Calculated properties

* SrCu2GaSn (Imm2): PBEsol frequency of the lowest Γ-point optical mode (negative values denote imaginary frequencies) 71.42 cm-1
* Mg2ZrO4 (C2/m): r2SCAN V/N 12.9 Å^3/atom
* InFeB2O6 (R-3): r2SCAN (remark: not the ground state; doubtful) average electron effective mass 3.31 m0
* Cs4Au4Se2TeS (Imm2): r2SCAN formation energy from the elements -0.88 eV per atom
* CuAu-ordered GaAlN2 (P-4m2), +3.38% shear strain between [100] and [001]: PBEsol E(ε) − E(0) 6.337 meV/atom, shear stress component 5.510 GPa
* zinc telluride (P63mc), at 1 gigapascals: HSE06 V/N 28.4 Å^3/atom [measured: ZnTe (F-43m) at ambient pressure: volume = 28.22 Å³/atom (diffraction)]
* VTaP2 (Pmc21): r2SCAN formation energy from the elements -0.86 eV per atom
* BaO4 (P2/m): HSE06+D3(BJ) (remark: doubtful) computed smallest valence-to-conduction band gap at the same k-point 1.584 eV
* Ag2Ru5 (I4/mmm), in the unit cell of Ag2Cu5: PBEsol DOS within ~0.2 eV of E_F 0.902 states/eV per atom
* FePtO3 (R-3): vdW-DF2 (remark: not the ground state) computed band gap 0.00 eV
* Cs5AgCl4 (I4/mmm): PBEsol+D3(BJ) average electron effective mass 0.33 m0
* NaBaSrO6I (F-43m): PBEsol (remark: doubtful) hole effective mass (harmonic mean over directions) 1.557 m0
* Rb2LiRhF6 (Fm-3m): PBEsol frequency of the lowest Γ-point optical mode (negative values denote imaginary frequencies) 96.29 cm-1
* In3GaAs4 (P-4m2), (110) biaxial strain, ε = +1.5%: PBEsol (remark: without LO-TO splitting) highest phonon wavenumber at q = 0 (without LO–TO splitting) 238 cm-1
* SrMgZn2F8 (Cmmm), (001) biaxial strain, ε = +2.4%: PBEsol (remark: without LO-TO splitting) highest phonon wavenumber at q = 0 (without LO–TO splitting) 467 cm-1
* YNiB2 (Amm2): SCAN+rVV10 V/N 13.5 Å^3/atom
* Ba2Ca2SiGeO8 (Pm): DD-RSH-CAM computed smallest valence-to-conduction band gap at the same k-point 7.812 eV
* Pb2AlTaO6 (Fm-3m): mBJ average electron effective mass 0.32 m0
* PbSbO2I (Cmcm): rSCAN computed band gap 2.05 eV [measured: PbSbO2I (alloy, I4/mmm): band gap = 2.48 eV (UV/Vis diffuse reflectance)]
* FeRhSi2 (P4/mmm): HSE06 DOS within ~0.2 eV of E_F 0.263 states/eV per atom, spin polarization near the Fermi level 25.05 %, isotropic shear modulus μ (Hill approximation) 40.47 GPa, Young's modulus (Voigt–Reuss–Hill average) 113.9 GPa, elastic modulus C11 245.0 GPa, elastic modulus C12 208.0 GPa
* ScAl3N4 (Pm), +1% biaxial strain in the (100) plane: vdW-DF2 E(ε) − E(0) 2.384 meV/atom, mean biaxial stress (tension positive) 3.270 GPa
* Ta3WCo2 (Fmm2), (001) biaxial strain, ε = +1.5%: LDA computed band gap 0.00 eV
* CsAcSeTe (R3m), -2.4% uniaxial strain along [0001], other dimensions held: DSH computed band gap 3.35 eV
* Ga2PN (P4/mmm), (001) biaxial strain, ε = +1.2%: HSE06 V/N 13.5 Å^3/atom